Calculated properties

| Crystal | Space group | System | Method | Remark | Result | observed |
|---|---|---|---|---|---|---|
| Be₈CoIrAl₂ intermetallic | #115 | (1+1) SL | HSE06 | - | optical transition energy (median) 3.693 eV | - |
| AgAuAl₂ intermetallic | #6 | (3+3) SL | HSE06 | - | mean atomic volume 17.0 Å3/atom | - |
| calcium silicide CaSi₂ | #141 | - | PET-OMat-S (machine-learned potential) | - | mean atomic volume 21.0 Å3/atom | CaSi2 (P-3m1): volume 22.25 Å³/atom (diffraction) |
| MnFeAl4 | P4/mmm | - | r2SCAN | - | magnetic moment 0.40 μB per atom | - |
| TaCo₄Cu intermetallic | #216 | - | PBEsol | - | density of states within about 0.4 eV of the Fermi energy 1.250 states/eV per atom; spin polarization near the Fermi level -44.31 %; max. atomic spin moment ms 0.743 Bohr magnetons | - |
| UCuSn intermetallic | #194 | - | MACE-MPA-0 (machine-learned potential) | - | mean atomic volume 20.1 Å3/atom | - |
| BiInTeSe | #160 | (1+1) SL | PET-OMAD-S+D3(BJ) (machine-learned potential) | - | enthalpy of formation -0.30 eV atom⁻¹ | - |
| RuAl₂ intermetallic | #62 | - | revTPSS | - | density of states within about 0.4 eV of the Fermi energy 0.382 states/eV per atom | - |
| manganese cobalt silicide MnCoSi | #194 | - | HSEsol | - | theoretical band gap 0.00 eV | - |
| Nb₃TaTiMo₂ intermetallic | #160 | (1+1) SL | HISS | - | density of states within about 0.4 eV of the Fermi energy 0.756 states/eV per atom | - |
| Mg₂RuIrZn₂ intermetallic | #8 | (2+2) SL | r2SCAN | doubtful: it includes the strain energy of another functional's geometry | enthalpy of formation -0.19 eV atom⁻¹ | - |
| Ta₄Mn₃Fe intermetallic | #47 | - | PBEsol | - | density of states within about 0.4 eV of the Fermi energy 0.616 states/eV per atom; spin polarization near the Fermi level 24.28 %; max. atomic spin moment ms 0.647 Bohr magnetons | - |
| Ti4CO2N | P4/mmm | 2 + 2 superlattice | rMS-RPBEl | - | mean atomic volume 9.9 Å3/atom | - |
| potassium ytterbium selenide KYbSe₂ | #194 | - | HSE06 | 4f levels left out | theoretical band gap 2.89 eV | - |
| cesium manganese cadmium bromide Cs₂MnCdBr₆ | #187 | (2+2) SL | LDA+U | not the ground state | bulk modulus 21 GPa | - |
| TaFe₂Ni₂Zn intermetallic | #115 | (2+2) SL | PBEsol | - | enthalpy of formation -0.17 eV atom⁻¹ | - |
| cobalt nickel silicide CoNiSi₂ | #11 | (2+2) SL | PBEsol+DMFT | - | largest local d moment surviving at long times in the paramagnet 0.251 Bohr magnetons; largest instantaneous d-shell magnetic moment 1.344 Bohr magnetons; mass enhancement m*/m 1.492 | - |
| Nb₅V₅Cr₂ intermetallic | #47 | (1+1) SL | optPBE-vdW | - | density of states within about 0.4 eV of the Fermi energy 1.312 states/eV per atom | - |
| Cu₂ScLaCa₂Se₆ | #2 | (2+2) SL | SG4 | doubtful | hole conductivity effective mass (directional harmonic mean) 0.799 m_0 | - |
| yttrium selenide YSe₂ | #71 | - | revTPSS | - | mean atomic volume 24.3 Å3/atom | - |
| ordered Zr₀.₅Ti₀.₅Nb₂Cd | #47 | (2+2) SL | r2SCAN | - | mean atomic volume 18.8 Å3/atom | - |
| ordered Ta₀.₅Nb₀.₅As₂ | #10 | (1+1) SL | MACE-MPA-0 (machine-learned potential) | - | bulk modulus 143 GPa | - |
| ordered In₀.₅Ga₀.₅P | #156 | (1+1) SL | HSE06 | - | bulk modulus 80 GPa | - |
| GaKOTe | #25 | - | PBEsol+D3(BJ) | - | mean atomic volume 24.2 Å3/atom | - |